Calculated properties

According to DD-r2SCANH, I substituting for S in orthorhombic SiS2 (space group Ibam) (1 in 24) has a computed largest Eg near the Fermi energy of 2.545 eV, a computed energy gap between occupied and unoccupied states of 1.832 eV, a total spin magnetic moment of the cell of 1 μ_B and a largest local spin magnetic moment μ_spin of 0.157 μ_B.
According to PBEsol+D3(BJ), Mg2SrN2 (space group P4mm) has a computed largest Eg near the Fermi energy of 1.141 eV and a computed energy gap between occupied and unoccupied states of 1.141 eV.
At the HISS level, HgZnC4N4S4 (space group P1) shows a computed largest Eg near the Fermi energy of 4.125 eV and a computed energy gap between occupied and unoccupied states of 4.125 eV.
According to DFT (r2SCAN), the neutral As_{Al} defect in Al2InAs2Sb (space group I-4m2) (54 atoms/cell) has a computed largest Eg near the Fermi energy of 0.471 eV and a computed energy gap between occupied and unoccupied states of 0.471 eV.
Experimentally, undoped MgBi2O6 (trirutile, P42/mnm) has a band gap of 1.66 eV (powder, UV-Vis diffuse reflectance). At the sX-LDA level, N substituting for O (site 1 of 2) in MgBi2O6 (space group P42/mnm) (1 in 24) shows a computed largest Eg near the Fermi energy of 0.268 eV, a computed energy gap between occupied and unoccupied states of 0.268 eV, a total spin magnetic moment of the cell of 1 μ_B and a largest local spin magnetic moment μ_spin of 1.040 μ_B.
At the DD-RSH-CAM level, the Sb_{Sn} defect in WSnAl2O8 (space group Cm) (1 in every 4 substituted) (remark: doubtful) shows a computed largest Eg near the Fermi energy of 2.806 eV.
In experiments on undoped MgTiO3 (R-3), the band gap is 3.7 eV (298 K). At the DFT (r2SCAN) level, Cd substituting for Mg in LiNbO3-type MgTiO3 (space group R3c) (1 in 8) shows a computed largest Eg near the Fermi energy of 3.681 eV and a computed energy gap between occupied and unoccupied states of 3.681 eV.
At the B3LYP level, Cd2NaKSb2 (space group P-3m1) (remark: doubtful: it relaxed to a cell whose proportions differ from the given one's by over 8%) shows a computed largest Eg near the Fermi energy of 0.877 eV and a computed energy gap between occupied and unoccupied states of 0.877 eV.
When Cu2CdSiS4 (Pmn21) is measured, the band gap is 2.45 eV (wurtz-stannite, 300 K, indirect). At the PBEsol+D3(BJ) level, Cu2CdSiS4 (space group Pmn21) shows a computed largest Eg near the Fermi energy of 0.920 eV and a computed energy gap between occupied and unoccupied states of 0.920 eV.
At the DFT (r2SCAN) level, Bi substituting for Sn (site 2 of 2) in MgPb2Sn3Te6 (space group C2/m) (11.1% Bi) shows a computed largest Eg near the Fermi energy of 0.558 eV and a computed energy gap between occupied and unoccupied states of 0.000 eV.
According to optB86b-vdW, Al5GaN6 (space group Amm2) has a computed largest Eg near the Fermi energy of 2.869 eV and a computed energy gap between occupied and unoccupied states of 2.869 eV.
According to hybrid DFT (HSE06), Bi2Pb2S3Po2 (space group P-3m1) has a computed largest Eg near the Fermi energy of 0.627 eV and a computed energy gap between occupied and unoccupied states of 0.627 eV.
At the hybrid DFT (HSE06) level, the neutral Mg_{Hg} defect (site 2 of 2) in HgCdMgTe3 (space group P-4m2) (24 atoms/cell) shows a computed largest Eg near the Fermi energy of 1.666 eV and a computed energy gap between occupied and unoccupied states of 1.666 eV.
According to hybrid DFT (HSE06), the Pb_{Al} defect in AlKSiO4 (space group I-4) (1 in every 4 substituted) has a computed largest Eg near the Fermi energy of 3.265 eV, a computed energy gap between occupied and unoccupied states of 1.457 eV, a total spin magnetic moment of the cell of 1 μ_B and a largest local spin magnetic moment μ_spin of 0.237 μ_B.
According to r2SCANh, the Bi_{Ti} defect (site 1 of 2) in Ti2La2SiO9 (space group C2/m) (1 in every 4 substituted) (remark: doubtful: a missing or small moment may come from starting with too little spin, or none) has a computed largest Eg near the Fermi energy of 1.633 eV, a computed energy gap between occupied and unoccupied states of 0.000 eV, a total spin magnetic moment of the cell of 0.000 μ_B and a largest local spin magnetic moment μ_spin of 0.000 μ_B.
Measurements on undoped SnPSe3 (P21/c) find a band gap of 1.73 eV (single crystal). At the DFT (r2SCAN) level, Ga substituting for Sn in SnPSe3 (space group P21/c) (1 in 8) shows a computed largest Eg near the Fermi energy of 1.229 eV and a computed energy gap between occupied and unoccupied states of 0.000 eV.
Experiment gives undoped CuInS2 (chalcopyrite, I-42d) a band gap of 1.53 eV (300 K). At the r2SCAN+D3(BJ) level, the Ag_{Cu} defect in CuAu-type copper indium disulfide (Ag doping level: 25%) shows a computed largest Eg near the Fermi energy of 0.357 eV and a computed energy gap between occupied and unoccupied states of 0.357 eV.
According to AK13, the Sn_{Bi} defect in bismuth diselenide (BiSe2) (space group P-1) (1 in every 12 substituted) has a computed largest Eg near the Fermi energy of 0.723 eV and a computed energy gap between occupied and unoccupied states of 0.000 eV.
According to r2SCAN0, the Na_{Li} defect in LiCl2 (space group P-1) (1 in every 8 substituted) (remark: doubtful: it relaxed to a cell whose proportions differ from the given one's by over 8%) has a computed largest Eg near the Fermi energy of 5.303 eV and a computed energy gap between occupied and unoccupied states of 5.303 eV.
According to MGGAC, the neutral Te_{Hg} defect (site 3 of 3) in Hg3Cd3MgTe7 (space group Cm) (42 atoms/cell) has a computed largest Eg near the Fermi energy of 1.357 eV and a computed energy gap between occupied and unoccupied states of 1.357 eV.
According to r2SCAN+D4, the Se_{O} defect in 3R-copper aluminum dioxide (1 in every 14 substituted) has a computed largest Eg near the Fermi energy of 1.609 eV and a computed energy gap between occupied and unoccupied states of 1.609 eV.
Measurements on ZnGeAs2 (I-42d) find a band gap of 1.15 eV. According to RS-DDH, chalcopyrite ZnGeAs2 (space group I-42d) has a computed largest Eg near the Fermi energy of 0.707 eV and a computed energy gap between occupied and unoccupied states of 0.707 eV.
According to DSH, SnMgC2O6 (space group R-3) has a computed largest Eg near the Fermi energy of 6.245 eV and a computed energy gap between occupied and unoccupied states of 6.245 eV.
According to WC, the Pt_{Li} defect (site 1 of 2) in MnMgLi2F6 (space group R3) (1 in every 8 substituted) (remark: doubtful) has a computed largest Eg near the Fermi energy of 1.151 eV.